Calculated properties

- AsBi2ClLu2 (P3m1): r²SCAN+D3(BJ) volume 28 Å³ per atom
- NiCr3C4 (Pmmm): PET-OMat-S (machine-learned potential) volume 8 Å³ per atom
- IMgScTe2 (P2/m): PBE volume 31 Å³ per atom
- AsFeSb (Pmn21): PBE volume 18 Å³ per atom
- InBN2 (Pmn21): PBEsol volume 10 Å³ per atom
- ordered Ge0.75Si0.25 (R3m): PBE volume 23 Å³ per atom
- orthorhombic perovskite BTO: r2SCAN volume 13 Å³ per atom [lab value: volume 12.87 Å³/atom (diffraction)]
- MnCu7Bi4 (Amm2): SevenNet-l3i5 (machine-learned potential) (remark: doubtful: it relaxed to a cell whose proportions differ from the given one's by over 8%) volume 18 Å³ per atom
- ordered InP0.5As0.5 (R3m): GFN1-xTB (tight binding) volume 27 Å³ per atom
- γ-copper(I) chloride, -2% axial strain in the [001] direction: PBE+D4 volume 19 Å³ per atom [lab value: unstrained CuCl (F-43m): volume 19.90 Å³/atom (diffraction)]
- YNi2B2C (I4/mmm), -1% uniaxial strain along [001]: PBE volume 11 Å³ per atom
- MnP-type nickel monosilicide (Pnma), -1% (100) biaxial strain: GFN1-xTB (tight binding) (remark: doubtful: it relaxed to a cell whose proportions differ from the given one's by over 8%) volume 14 Å³ per atom [lab value: unstrained NiSi (Pnma): volume 12.15 Å³/atom (diffraction)]